Simulation summary

With HSE06, we obtain for Sr2Ca2Bi2Se in I4/mmm (at 1 GPa) a computed E<sub>gap</sub> of 0.97 eV.
Calculations on C10H6As4Te4 in Fmmm with HISS yield a computed E<sub>gap</sub> of 0.99 eV.
Calculations on Pt in Fm-3m (-3.6% uniaxial strain along [001]) with GFN1-xTB (tight binding) yield an average volume per atom of 17.3 Å³/atom. In experiments on unstrained Pt (Fm-3m), the volume is 15.09 Å³/atom (diffraction).
With r2SCAN, we obtain for Cd<sub>5</sub>SeTe<sub>4</sub> in I-4, #82 an average volume per atom of 33.9 Å³/atom.
With GAM, we obtain for Pu<sub>3</sub>Al intermetallic in P4mm, #99 (+3.6% biaxial strain in the (001) plane, other dimensions held) a net magnetic moment μ of 0.00 Bohr magnetons per atom.
With r2SCAN+D3(BJ), we obtain for S in P21/c (at 2 GPa) an average volume per atom of 21.7 Å³/atom. When S (P21/c) at ambient pressure is measured, the volume is 24.30 Å³/atom (diffraction).
With MACE-MPA-0 (machine-learned potential), we obtain for VCd<sub>3</sub> intermetallic in Pm-3m, #221 (-1.5% uniaxial strain along [110]) (remark: not the ground state) a strain-induced change in total energy of 1.009 meV atom⁻¹ and a stress along the uniaxial loading direction (positive for tension) of -1.125 GPa.
Calculations on Bi<sub>2</sub>Ba<sub>5</sub>OSe in P4/mmm, #123 with r2SCAN yield a θ<sub>D</sub>^el of 186.5 K.
With PBEsol+DMFT, we obtain for Nb<sub>2</sub>SeS in Pmm2, #25 (Pmm2 order with 25% unlike pairs) a maximum long-time d-shell magnetic moment in the paramagnetic phase of 0.150 Bohr magnetons, a largest instantaneous d-electron local moment of 1.747 Bohr magnetons and a quasiparticle mass renormalization of 1.131.
Calculations on barium copper silicide (BaCuSi<sub>2</sub>) in Cmcm, #63 with r2SCAN (remark: without LO-TO splitting) yield a highest phonon wavenumber at q = 0 (without LO–TO splitting) of 354 cm^-1.
With EAM (force field), we obtain for PdPtFe<sub>6</sub> intermetallic in P-6m2, #187 an average volume per atom of 12.2 Å³/atom.
With HSE06, we obtain for potassium cadmium chromium bromide (KCdCrBr<sub>6</sub>) in P312, #149 (-0.5% biaxial strain in the (0001) plane) an average volume per atom of 33.5 Å³/atom.
With PBEsol, we obtain for Sc6TeSe4 in C2/m a K<sub>0</sub> of 77 GPa.
With MACE-MPA-0 (machine-learned potential), we obtain for GdKSSe in R3m, #160 an average volume per atom of 28.5 Å³/atom.
With r2SCAN, we obtain for VSe (vanadium(II) selenide) in Cmcm, #63 (+3% uniaxial strain along [010]) a net magnetic moment μ of 0.00 Bohr magnetons per atom.
Calculations on Ga8Te3Se5 in P3m1 (+1.5% biaxial strain in the (0001) plane) with r2SCAN+D3(BJ) yield a computed minimum direct band gap of 0.550 eV.
Calculations on Ti<sub>3</sub>Ag<sub>3</sub>Au intermetallic in Amm2, #38 with r2SCAN yield a computed E<sub>gap</sub> of 0.00 eV.
With PBEsol, we obtain for Cr<sub>3</sub>CP in Cmcm, #63 (spins alternating (100) planes) an average volume per atom of 10.2 Å³/atom.
Calculations on MgC<sub>2</sub> (magnesium dicarbide) in P4<sub>2</sub>/mnm, #136 with r2SCAN yield a median optical transition energy of 7.088 eV.
With TASK, we obtain for C<sub>4</sub>H<sub>12</sub>Br<sub>6</sub>O<sub>4</sub>Ta<sub>2</sub> in P-1, #2 (at 1.5 GPa) (remark: doubtful) an electron effective mass of 5.35 m₀.
Calculations on C<sub>2</sub>H<sub>3</sub>AgClN in P2<sub>1</sub>/m, #11 (at 0.5 GPa) with TPSS yield a reciprocal of the direction-averaged inverse hole effective mass of 2.190 m₀.
Calculations on SrMg<sub>2</sub>Zn<sub>6</sub> intermetallic in Immm, #71 with HSE06 yield an average volume per atom of 21.2 Å³/atom.
With SCAN, we obtain for brookite titania in Pbca, #61 (+6.75% shear strain between [010] and [001]) a computed minimum direct band gap of 2.862 eV. Experimentally, unstrained TiO2 (brookite, Pbca) has a band gap of 3.2 eV (direct).
With PBEsol+DMFT, we obtain for manganese tungsten oxide (Mn<sub>3</sub>WO<sub>6</sub>) in R-3, #148 (-1% uniaxial strain along [11-20]) (remark: not the ground state) a maximum long-time d-shell magnetic moment in the paramagnetic phase of 4.825 Bohr magnetons and a largest instantaneous d-electron local moment of 4.843 Bohr magnetons.